- NaGaO<sub>2</sub> in I-42d, No. 122, -3% equibiaxial strain in (100): LDA calculated minimum direct band gap 2.878 eV
- Al<sub>5</sub>P<sub>2</sub>AsSb<sub>2</sub> in I-4m2, No. 119: HISS calculated minimum direct band gap 1.677 eV
- LiYSSe in R3m: DD-r²SCANH calculated minimum direct band gap 4.086 eV
- ScAlN<sub>2</sub> in P3m1, No. 156, -1% equibiaxial strain in (11-20): WC calculated minimum direct band gap 3.163 eV
- montroydite (HgO) in Pnma, +1% biaxial strain in the (001) plane: PBEsol+D3(BJ) (remark: doubtful: it relaxed to a cell whose proportions differ from the given one's by over 8%) calculated minimum direct band gap 0.632 eV
- HfSeH<sub>2</sub> in Pmn2<sub>1</sub>, No. 31: HSE calculated minimum direct band gap 0.810 eV
- In<sub>3</sub>GaSe<sub>2</sub>S<sub>2</sub> in R3m, No. 160, +1% equibiaxial strain in (0001): HSE06+D3(BJ) calculated minimum direct band gap 1.284 eV, strain energy E<sub>s</sub> 1.709 meV atom⁻¹, average in-plane stress (σ<sub>xx</sub> + σ<sub>yy</sub>)/2 (tensile > 0) 1.038 GPa
- SrV<sub>2</sub>O<sub>6</sub> in C2/m, No. 12: DD-r²SCANH+SOC calculated minimum direct band gap 5.980 eV
- CuGa<sub>2</sub>AsS<sub>2</sub> in I-4m2, No. 119: TM calculated minimum direct band gap 0.169 eV
- Ca4SeTe3 in Cmmm: LDA calculated minimum direct band gap 1.384 eV
- 3C-SiC in F-43m, No. 216, -0.5% equibiaxial strain in (111): HSE calculated minimum direct band gap 5.756 eV [observed: unstrained SiC (cubic, F-43m): smallest direct gap = 6.0 eV (300 K)]
- ZnSnSb<sub>2</sub> in I-42d, No. 122: HSE calculated minimum direct band gap 0.481 eV [observed: band gap = 0.4 eV (chalcopyrite, 298 K)]
- bismuthinite (Bi<sub>2</sub>S<sub>3</sub>) in Pnma, No. 62, shear strain of +3.6% between the [010] and [100] directions: LDA calculated minimum direct band gap 1.328 eV [observed: Bi2S3 (Pnma): smallest direct gap = 1.7 eV (electrodeposited film)]
- RaInO6I in P312, on the lattice of RaAlO6I: HSEsol calculated minimum direct band gap 4.576 eV
- TiRhAs in F-43m, No. 216: HSE calculated minimum direct band gap 2.487 eV
- RbBa<sub>2</sub>TaO<sub>5</sub> in Immm, No. 71, -1.6% equibiaxial strain in (010): r²SCAN calculated minimum direct band gap 3.958 eV
- Cs2KAlCl6 in Fm-3m: r²SCAN calculated minimum direct band gap 5.488 eV
- Ga<sub>3</sub>AlPSb<sub>3</sub> in Cm, No. 8, -1% equibiaxial strain in (010): r²SCAN calculated minimum direct band gap 0.438 eV
- BiO<sub>2</sub> in C2/c, No. 15, ε_[100] = -1.6%, uniaxial: DD-RSH-CAM calculated minimum direct band gap 2.975 eV [observed: unstrained BiO2 (C2/c): optical gap = 2.0 eV (at an unstated temperature)]
- CdZnSSe in P3m1, No. 156: DD-RSH-CAM calculated minimum direct band gap 2.780 eV [observed: Cd0.5Zn0.5S0.5Se0.5 (wurtzite, P63mc): band gap = 2.43 eV (film, 300 K, optical transmission)]
- YAgSe2 in C2, on the lattice of YAgS2: r²SCANh calculated minimum direct band gap 2.794 eV
- Rb<sub>2</sub>Na<sub>2</sub>HfTe<sub>4</sub> in C222, No. 21: evGW0@r²SCAN calculated minimum direct band gap 3.827 eV
- K2Mg2Si2O7 in P-31m, at 3 GPa: SCAN0 calculated minimum direct band gap 8.484 eV
- ZnThBr<sub>6</sub> in C2/m, No. 12: HSE06+D3(BJ) calculated minimum direct band gap 4.061 eV, hole eff. mass (directional harmonic avg.) 1.419 m_0, G<sub>H</sub> 11.71 GPa, Young's modulus E in the Hill approximation 29.64 GPa, polycrystalline Poisson's ratio ν (Hill average) 0.266